Within mBEEF, a neutral magnesium-on-indium antisite (site 1 of 2) in Mg7In4Sn [P-3m1] (48-atom cell) is found to have a density of electronic states g(E) within roughly 0.4 eV on either side of the Fermi level of 0.332 states/eV per atom. A neutral zinc-on-nickel antisite (site 1 of 2) in Ni4ZnO5 [C2/m] (30-atom cell, from the pure elements) was studied in hybrid DFT (HSE06) (remark: not the ground state; doubtful: it includes the strain energy of another functional's geometry), where its energy of formation equals 0.10 eV. Within hybrid DFT (HSE06), Li2B2S5 [Cmcm] is found to have a length of lattice vector a of 15.91 Å, a b-axis lattice constant of 6.553 Å and a lattice constant c of 6.943 Å. Measurements on it find a = 15.864, b = 6.433, c = 6.862 Å (diffraction, on the paper's own axes). CrCu7 [Fm-3m] was studied in DFT (r2SCAN), where its length of lattice vector a equals 7.260 Å. Within DFT (LDA), a neutral missing oxygen atom (site 1 of 3) in BaBiBO4 [P-1] (28-atom cell, from the pure elements) (remark: doubtful: it includes the strain energy of another functional's geometry) is found to have an energy of formation of 6.01 eV. Within hybrid DFT (HSE06), FeCo3Ni3 [P63/m] is found to have a computed band gap of 0.00 eV. A (11-20) slab of RhTeS2 [R-3m] (5.3 Å film) was studied in r2SCAN+D3(BJ)-ATM+SOC, where its computed band gap equals 0.00 eV. In4AlN3P2 [R3m] was studied in DFT (PBEsol), where its V/N equals 17.9 Å^3/atom. Within hybrid DFT (HSE06), a (11-20) slab of Th2N2S [P-3m1] (15.9 Å film) is found to have a specific surface energy of 1.27 J/m². Within DFT (r2SCAN), a phosphorus substitutional on oxygen (4-fold site) in perovskite YGaO3 [Pnma] (1 in 24) is found to have a net spin magnetisation per cell of 1 μ_B and a highest spin moment of any atom of 0.411 μ_B. Within PET-OMAD-S (machine-learned potential), Zn4InGaMg2 [P-1] is found to have a V/N of 17.5 Å^3/atom. The (10-10) surface of Nb2PtGa3 [P63/mmc] (4.5 Å film) was studied in hybrid DFT (HSE06), where its density of electronic states g(E) within roughly 0.2 eV on either side of the Fermi level equals 0.748 states/eV per atom. Li2CoGeS4 [Pc] was studied in hybrid DFT (HSE06), where its length of lattice vector a equals 6.237 Å, its b-axis lattice constant equals 6.556 Å and its lattice constant c equals 10.02 Å. Within MACE-MPA-0 (machine-learned potential), ScZr4Co5 [P4/mmm] is found to have an elastic stiffness constant C44 of 34.85 GPa, a Poisson's ratio (Voigt–Reuss–Hill average) of 0.351, a vL (polycrystal) of 4.963 km/s, an aggregate shear-wave velocity VS of 2.380 km/s and a θD^el of 315.5 K. A (010) slab of LaNi2Al5 [Immm] (17.5 Å film) was studied in hybrid DFT (HSE06), where its computed band gap equals 0.00 eV. A (100) slab of Cs2PdHgCl6 [I4/mmm] (14.8 Å film) was studied in DFT (LDA) (remark: doubtful: it includes the strain energy of another functional's geometry), where its specific surface energy equals 0.21 J/m². Y6CSe5 [C2/m] was studied in r2SCAN-L, where its computed band gap equals 0.00 eV. An arsenic substitutional on germanium in TiRuGe [Pnma] (1 in 8) was studied in DFT (r2SCAN), where its length of lattice vector a equals 6.144 Å, its b-axis lattice constant equals 3.990 Å, its lattice constant c equals 7.377 Å, its mean distance between the dopant and its 9 nearest neighbours equals 2.606 Å and its volume change per atom equals -0.137 %. TiAuAl [F-43m] was studied in DFT (LDA) (remark: doubtful: it includes the strain energy of another functional's geometry), where its E_f equals -0.45 eV atom⁻¹. Rh substituting for Co in LaCoC2 [Amm2] (1 in 8) was studied in PET-OMat-S (machine-learned potential), where its substitutional energy equals -0.17 eV. Within DFT (LDA), MgVO3 [Cmcm] is found to have a highest spin moment of any atom of 1.108 μ_B. Within optB86b-vdW, a (110) slab of ScHfRhCo [F-43m] (11.2 Å film) is found to have a density of electronic states g(E) within roughly 0.2 eV on either side of the Fermi level of 0.621 states/eV per atom, a spin polarization near the Fermi level of -1.98 % and a highest spin moment of any atom of 0.186 μ_B. KNaTeBr6 [P312] was studied in DFT (r2SCAN), where its computed maximum bandgap in the neighbourhood of the Fermi energy equals 2.838 eV and its computed E_gap (HOMO-LUMO) equals 2.838 eV. A neutral missing silver atom in Pt5Ag [P4/mmm] (24-atom cell, Pt-rich) was studied in hybrid DFT (HSE06) (remark: doubtful: it includes the strain energy of another functional's geometry), where its energy of formation equals 1.49 eV.